According to optB88-vdW, 2H-WTe2 has a compression modulus of 37 GPa. At the PET-OMAD-S (machine-learned potential) level, stannite Cu2ZnGeSe4 (I-42m) (biaxial ε∥ = +3%, (001) plane) shows a strain energy Es of 8.209 meV/atom and an average in-plane stress (tensile positive) of 2.047 GPa. At the DFT-LDA level, MgSnSb2 (R3m) shows a volume per atom of 33 Å3/atom. At the r2SCAN meta-GGA level, orthorhombic Cu2NiSn (Amm2) (uniaxial strain ∥ [100]: +2.25%) shows a volume per atom of 14 Å3/atom. When unstrained Cu2NiSn (Fm-3m) is measured, the volume is 13.26 Å³/atom (diffraction). At the PBE+D3(BJ) level, orthorhombic B4N3As (Imm2) shows a volume per atom of 11 Å3/atom. According to DFT-LDA, hexagonal TiCO4 (P63mc) has a me* of 2.68 m0. According to PET-OMAD-S (machine-learned potential), 8H-ZnS (biaxial ε∥ = -2%, (0001) plane) has a strain energy Es of 7.694 meV/atom and an average in-plane stress (tensile positive) of -3.284 GPa. According to r2SCAN meta-GGA, 2H-SiC (P63mc) has a volume per atom of 10 Å3/atom. In experiments on SiC (P63mc), the volume is 10.34 Å³/atom (diffraction). According to HSEsol, trigonal CaHg2SnO5 (P3m1) has a calculated energy gap of 0.3 eV. According to DFT (PBEsol), rhombohedral SrSnO3 (R-3m) (with the lattice vectors of SrTiO3) has a static εr of 26. Experimentally, unstrained SrSnO3 (Pnma) has a static permittivity of 12 (ceramic). At the rev-vdW-DF2 level, hexagonal Ag3Li3Ga2 (P-6m2) shows a DOS near EF (about ±0.2 eV) of 0.347 states/eV per atom. At the DFT-LDA level, tetragonal ordered Mg0.25Cd0.25Zn0.5O (P4mm) shows a calculated energy gap of 0.3 eV. According to r2SCAN meta-GGA, monoclinic WCS (C2/m) has a cell length a of 8.325 Å, a lattice parameter b of 3.094 Å, a c-axis length of 6.536 Å, a D_calc of 10.62 g/cc, an average nearest-neighbor distance of 2.070 Å and a conventional unit cell angle β of 122.1 °. According to HSE06@PBE, triclinic YTaBr2Cl6 (P1) has a calculated energy gap of 3.0 eV. At the HSE06@PBE level, cubic ordered Mg0.75Cd0.25S (P-43m) shows a calculated energy gap of 3.6 eV. According to r2SCAN meta-GGA, monoclinic ordered Sn0.25Si0.75O2 (C2/m) (Cm site ordering) has a calculated energy gap of 4.4 eV. According to SCAN, trigonal CSi2 (P-3m1) (uniaxial strain ∥ [11-20]: +1.5%) has a DOS near EF (about ±0.2 eV) of 0.187 states/eV per atom. According to PET-MAD-S 1.6 (machine-learned potential), orthorhombic Sn4C3Ge (Amm2) has a formation enthalpy of 0.8 eV/atom. At the MACE-MPA-0 (machine-learned potential) level, Ta4VC5 (C2/m) shows a shear modulus (VRH average) of 202.2 GPa, a Young's modulus (Voigt–Reuss–Hill average) of 507.1 GPa, a VRH Poisson's ratio of 0.254, a longitudinal sound speed in the polycrystalline material of 6.918 km s⁻¹, a polycrystalline shear wave velocity of 3.972 km s⁻¹ and a Debye temperature ΘD from the average sound velocity of 593.9 K. According to DFT (PBEsol), cubic ZnCNi3 (Pm-3m) (with the lattice vectors of MgCNi3) has a DOS near EF (about ±0.2 eV) of 0.841 states/eV per atom and a maximum spin magnetic moment on a single atom of 0.000 μB. According to DFT (PBEsol), CuPt-ordered Ga0.5Al0.5As (+1.5% uniaxial deformation along [0001], cell otherwise fixed) has an average nearest-neighbor distance of 2.471 Å, a shortest As–neighbor distance in the first coordination shell of 2.468 Å and a longest As–X distance (X = first-shell neighbor) of 2.489 Å. At the DFT (PBE) level, trigonal AlBN2 (P3m1) (shear strain of +0.75% between the [1-100] and [11-20] directions) shows a frequency of the lowest Γ-point optical mode (negative values denote imaginary frequencies) of 304.1 1/cm. According to PBE+D3, beta-quartz SiO2 has a volume per atom of 14 Å3/atom. In experiments on SiO2 (P6222), the volume is 13.23 Å³/atom (diffraction). According to r2SCAN meta-GGA, trigonal CaMg2As2 (P-3m1) has a volume per atom of 23 Å3/atom. Experiment gives it a volume of 23.26 Å³/atom (diffraction).